| Crystal | Space group | System | experiment | Theory | Remark | Mean atomic volume [Å3/atom] |
|---|---|---|---|---|---|---|
| AlZn2Sc3Mg3 | P-62m, No. 189 | - | - | HSEsol | - | 19.8 |
| ZrAg | P-3m1, No. 164 | - | ZrAg (P4/nmm): volume = 19.85 Å³/atom (diffraction) | EAM (force field) | - | 20.6 |
| SnIrSe4 | C2/m, No. 12 | (100)-plane biaxial strain: -0.8% | - | vdW-DF-cx | - | 23.1 |
| Mo3Al | Cmcm | - | - | GGA-PBEsol | - | 15.1 |
| KB2AsO6 | R-3, No. 148 | - | - | r²SCAN | - | 11.5 |
| CdBeO2 | I-42d, No. 122 | under uniaxial strain of +2% in the [100] direction | - | SCAN+rVV10 | - | 10.3 |
| OsHBr6 | C2/m | at 8 GPa | - | PET-OMat-S+D3(BJ) (machine-learned potential) | - | 20.2 |
| In2ScGaN4 | Cmmm, No. 65 | - | - | HSE | - | 11.5 |
| Ga3AgAs2Se2 | P-4m2, No. 115 | - | - | HSE | - | 24.1 |
| Al4Ru2Ti3Sc3 | I4/mmm, No. 139 | - | - | GGA-PBEsol | - | 16.4 |
| YSH | P-6m2 | - | - | GGA-PBEsol | - | 14.6 |
| AlTaHf2C4 | Pmmm, No. 47 | - | - | GGA-PBEsol | - | 11.4 |
| Zn2MgO3 | I4/mmm, No. 139 | (001)-plane biaxial strain: -1.6% | - | r²SCAN | - | 9.5 |
| AuInSb2 | P-4m2, No. 115 | - | - | PET-OMat-S (machine-learned potential) | doubtful: it relaxed to a cell whose proportions differ from the given one's by over 8% | 33.0 |
| C3BrN | P2_1/m, No. 11 | - | - | DFT-LDA | doubtful: it relaxed to a cell whose proportions differ from the given one's by over 8% | 17.0 |
| In2SeMoO8 | Cmmm, No. 65 | - | - | r²SCAN+D3(BJ) | - | 11.9 |